When the Y-Sc-Pt compound YScPt2 (space group Fm-3m, no. 225) is calculated with HSE06 (remark: doubtful: it includes the strain energy of another functional's geometry), the ΔEf is -1.3 eV per atom.
We ran r2SCAN on a neutral Hf vacancy in HfIr4Al3 (space group P4/mmm) (32-atom cell, from the pure elements) and found that its E_f is 3.7 eV.
We ran BEEF-vdW on the (001) surface of Sr-Ag compound Sr2Ag (space group C2/m, no. 12) (t_film = 7.5 Å) and found that its electronic density of states near the Fermi level (within about 0.2 eV) is 0.940 states/eV per atom.
When substitutional Ta on the Nb site (TaNb) in Hf2 Nb1 S3 Te3 (space group P3m1, no. 156) (1-in-4 replacement) is calculated with optB86b-vdW (remark: doubtful: it includes the strain energy of another functional's geometry), the substitution energy E_sub is 0.1 eV.
We ran TPSS on substitutional Ga on the Sb site (GaSb) in palladium indium antimonide Pd2InSb (space group P-6m2, no. 187) (1-in-8 replacement) and found that its electronic density of states near the Fermi level (within about 0.4 eV) is 0.473 states/eV per atom.
When Sn substituting for Sb in NaHgPbSb (space group F-43m) (1 in 8) is calculated with PBEsol (remark: doubtful), the substitution energy E_sub is 0.2 eV.
When the Au-Sn-Bi compound AuSnBi (space group P3m1, no. 156) is calculated with PET-OMat-S (machine-learned potential) (remark: without LO-TO splitting), the ω_max(Γ) is 125 cm^-1.
When substitutional Ga on the Fe site (GaFe) in hafnium iron nitride Hf3FeN (space group Cmcm, no. 63) (1-in-6 replacement) is calculated with r2SCAN+rVV10 (remark: doubtful: it includes the strain energy of another functional's geometry), the substitution energy E_sub is -1.1 eV.
We ran r2SCAN on the (010) surface of Mg-La-Ir-Rh compound Mg4La2IrRh (space group Amm2, no. 38) (t_film = 6.2 Å) and found that its work function is 3.3 eV.
When Ga substituting for Pb in Na2PbI4 (space group Cmmm) (1 in 4) is calculated with HSE06, the calculated largest gap near EF is 1.667 eV, the calculated energy separation between the highest filled and lowest empty states is 0.673 eV, the net spin magnetic moment per cell is 1 μB and the maximum spin magnetic moment on a single atom is 0.356 μB.
When substitutional Mn on the Ir site (MnIr) in sodium lead iridium hydride NaPbIrH6 (space group F-43m, no. 216) (1-in-4 replacement) is calculated with r2SCAN+rVV10, the substitution energy E_sub is 2.5 eV.
When the (101) surface of Y-Cu-Zn compound Y3CuZn2 (space group P4/mmm, no. 123) (t_film = 9.9 Å) is calculated with SG4, the electronic density of states near the Fermi level (within about 0.2 eV) is 1.007 states/eV per atom.
We ran PBEsol on the iron boride FeB (space group Pnma, no. 62) and found that its V/N is 8 Å3/atom. When it is measured, the volume is 8.23 Å³/atom (300 K, diffraction).
When the alpha-RuP4 (010) surface (t_film = 11.6 Å) is calculated with GW (G0W0 from r2SCAN), the calculated minimum direct energy gap is 0.929 eV. Measurements on bulk RuP4 (r, CdP4 type, P21/c) find a band gap of 0.38 eV (powder, 300 to 500 K, thermal gap, twice the resistivity activation energy, resistivity vs temperature).
When the yttrium gallium selenide YGaSe2 (space group R-3m, no. 166) is calculated with vdW-DF-cx, the calculated largest gap near EF is 0.547 eV and the calculated energy separation between the highest filled and lowest empty states is 0.547 eV.
When an ultrathin sheet of calcium cadmium iodide CaCdI4 (space group C2/m, no. 12) (2-layer slab) is calculated with HSE06+D3, the energy of cleavage is 0.1 J/m^2.
We ran SevenNet-l3i5 (machine-learned potential) on the (100) surface of V-Fe-Pt-Pd compound VFePtPd (space group I-4m2, no. 119) (t_film = 5.6 Å) and found that its E_surf is 1.7 J/m^2.
When Mg2 Pb3 Se2 Te3 (space group Immm, no. 71) is calculated with PBEsol, the ΔEf is -0.6 eV per atom.
When the (10-10) surface of Nb-Cu-Zn compound Nb2CuZn3 (space group P63/mmc, no. 194) (t_film = 13.0 Å) is calculated with vdW-DF-cx (remark: doubtful: it includes the strain energy of another functional's geometry), the E_surf is 2.4 J/m^2.
We ran TM on the (11-20) surface of calcium silver sulfide CaAg2S2 (space group P-3m1, no. 164) (t_film = 10.3 Å) (remark: doubtful: it includes the strain energy of another functional's geometry) and found that its E_surf is 0.8 J/m^2.
We ran LDA on Li2 Mg1 S2 Se2 Zr1 (space group P2/m, no. 10) and found that its electron effective mass m* is 0.30 m_0.
We ran SOGGA11 on substitutional Hf on the W site (HfW) in D019 WCo3 (space group P63/mmc, no. 194) (1-in-6 replacement) (remark: doubtful) and found that its net spin magnetic moment per cell is 0.001 μB and its maximum spin magnetic moment on a single atom is 0.000 μB.
We ran r2SCAN on substitutional Sc on the Ca site (ScCa) in calcium palladium arsenide Ca2Pd6As3 (space group P31m, no. 157) (1-in-6 replacement) and found that its cell parameter a is 7.326 angstrom, its c-axis length is 4.335 angstrom, its average bond length at the dopant site (15 nearest neighbors) is 3.188 angstrom and its relative change in volume per atom is -1.036 %.
We ran HSE12s on the (11-20) surface of SrHSBr (space group P63mc) (4.7 Å film) and found that its calculated electronic band gap is 4.8 eV.
When the (100) surface of Pt-Ag compound Pt7Ag4 (space group C2/m, no. 12) (t_film = 8.9 Å) is calculated with HISS, the calculated electronic band gap is 0.0 eV.
We ran HSE06 on the tantalum bismuth gallium carbide Ta7BiGa4C4 (space group P-6m2, no. 187) (middle dopant pair) and found that its electronic density of states near the Fermi level (within about 0.4 eV) is 0.307 states/eV per atom.
When substitutional Ge on the Si site (GeSi) in gold silicide Au4Si (space group C2221, no. 20) (1-in-6 replacement) is calculated with r2SCAN+SOC, the electronic density of states near the Fermi level (within about 0.4 eV) is 0.150 states/eV per atom.
We ran BLYP+D3 on a neutral Cd-on-P antisite (CdP) (next to 1 Ag, 3 Cd and 3 La) in lanthanum silver cadmium phosphide LaAgCdP2 (space group P3m1, no. 156) (30 atoms per supercell, pure elements as reference) and found that its E_f is 2.5 eV.
We ran PBEsol on substitutional C on the P site (CP) in Bi1 P1 Ti2 (space group P63/mmc, no. 194) (1-in-8 replacement) and found that its substitution energy E_sub is 1.4 eV.
When substitutional Sn on the Si site (SnSi) (site 3 of 3) in yttrium iridium platinum silicide Y2Ir3PtSi4 (space group C222, no. 21) (1-in-12 replacement) is calculated with LDA, the electronic density of states near the Fermi level (within about 0.4 eV) is 0.472 states/eV per atom.
When the (11-20) surface of Zr2Nb2CN3 (space group R3m) (4.8 Å film) is calculated with r2SCAN+D3(BJ)-ATM, the electronic density of states near the Fermi level (within about 0.2 eV) is 0.456 states/eV per atom.
We ran HSE06 on a (100) slab of Ca1 Fe2 P1 Si1 (ca. 8 Å thick) and found that its net magnetization is 1.0 μB per atom.